- Ge1 N6 Si2 Zn3 in P31m, substitutional In on the Si site (In_Si), 1 in 6: r2SCAN meta-GGA calculated maximum bandgap in the neighbourhood of the Fermi energy 0.587 eV, calculated HOMO-LUMO gap 0.000 eV
- 4H-ZnS in P63mc, As substituting for S (site 2 of 2), 1 in 16: DFT (PBEsol) (remark: doubtful: the moment doesn't fit the electron count, so bands are partly filled on this k-mesh) calculated maximum bandgap in the neighbourhood of the Fermi energy 1.447 eV, calculated HOMO-LUMO gap 0.000 eV; vs expt.: undoped ZnS (4H, P63mc): band gap 3.85 eV
- Mo3 S3 Se5 W1 in P3m1, substitutional P on the S site (P_S) (site 2 of 3), 1 in 9: r2SCAN+D3(BJ) calculated maximum bandgap in the neighbourhood of the Fermi energy 0.415 eV, calculated HOMO-LUMO gap 0.000 eV
- Ge1 O8 Sn3 in Cmmm: HSEsol calculated maximum bandgap in the neighbourhood of the Fermi energy 2.639 eV, calculated HOMO-LUMO gap 2.639 eV
- Al2 As1 In1 P2 in P3m1, neutral interstitial O atom (O_i), 24-atom cell: r2SCANh calculated maximum bandgap in the neighbourhood of the Fermi energy 1.979 eV, calculated HOMO-LUMO gap 1.979 eV
- Cd1 Mg2 O4 Zn1 in Cm: RPBE+D3 calculated maximum bandgap in the neighbourhood of the Fermi energy 1.402 eV, calculated HOMO-LUMO gap 1.402 eV
- α-Si3N4, neutral N vacancy (V_N) (site 4 of 4), 28-atom cell: HSE06 hybrid DFT calculated maximum bandgap in the neighbourhood of the Fermi energy 3.459 eV, calculated HOMO-LUMO gap 0.000 eV, total spin magnetic moment of the cell 1 Bohr magnetons, largest local spin magnetic moment μ_spin 0.116 Bohr magnetons; vs expt.: undoped Si3N4 (P31c): optical gap 5.6 eV (powder, diffuse reflectance edge)
- Mg5ZnO6 in C2/m, neutral O vacancy (next to 6 Mg), 24-atom cell: mBJ calculated maximum bandgap in the neighbourhood of the Fermi energy 3.166 eV, calculated HOMO-LUMO gap 3.166 eV
- I2 S1 Sb2 Se1 in Pmn21, substitutional Si on the Sb site (Si_Sb) (3-fold site), 1 in 8: HSE06@PBE calculated maximum bandgap in the neighbourhood of the Fermi energy 1.056 eV, calculated HOMO-LUMO gap 1.056 eV, total spin magnetic moment of the cell 1 Bohr magnetons, largest local spin magnetic moment μ_spin 0.220 Bohr magnetons
- Al3 Ga1 N4 in P3m1, neutral Al vacancy (V_Al) (site 3 of 3), 32-atom cell: PBE+D3(BJ) (remark: doubtful: the moment doesn't fit the electron count, so bands are partly filled on this k-mesh) calculated maximum bandgap in the neighbourhood of the Fermi energy 2.576 eV, calculated HOMO-LUMO gap 0.000 eV; vs expt.: Al3 Ga1 N4 (alloy, P63mc): band gap 5.2 eV (film, doped, 295 K, photoluminescence)
- Ga9 In3 S9 Se1 Te2 in P31m, neutral In interstitial (In_i), 24-atom cell: DFT-LDA calculated maximum bandgap in the neighbourhood of the Fermi energy 0.541 eV, calculated HOMO-LUMO gap 0.000 eV
- Si2CO6 in C2: WC calculated maximum bandgap in the neighbourhood of the Fermi energy 6.443 eV, calculated HOMO-LUMO gap 6.443 eV
- 4H-SiC, substitutional B on the Si site (B_Si) (site 1 of 2), 6.25% B: WC calculated maximum bandgap in the neighbourhood of the Fermi energy 1.976 eV, calculated HOMO-LUMO gap 0.000 eV; vs expt.: undoped SiC (4H, P63mc): band gap 3.27 eV (298 K)
- In3GaSe3S in P3m1, P substituting for Se (site 2 of 3), 1 in 12: PBE0 calculated maximum bandgap in the neighbourhood of the Fermi energy 0.626 eV, calculated HOMO-LUMO gap 0.000 eV
- wurtzite CdS, substitutional As on the S site (As_S), 1 in 24: r2SCAN+D3(BJ) calculated maximum bandgap in the neighbourhood of the Fermi energy 1.341 eV, calculated HOMO-LUMO gap 0.000 eV; vs expt.: undoped CdS (P63mc): band gap 2.4 eV (bulk)
- Bi2 In1 Sb1 Te6, 2D slab: HSE06 hybrid DFT calculated maximum bandgap in the neighbourhood of the Fermi energy 0.732 eV, calculated HOMO-LUMO gap 0.732 eV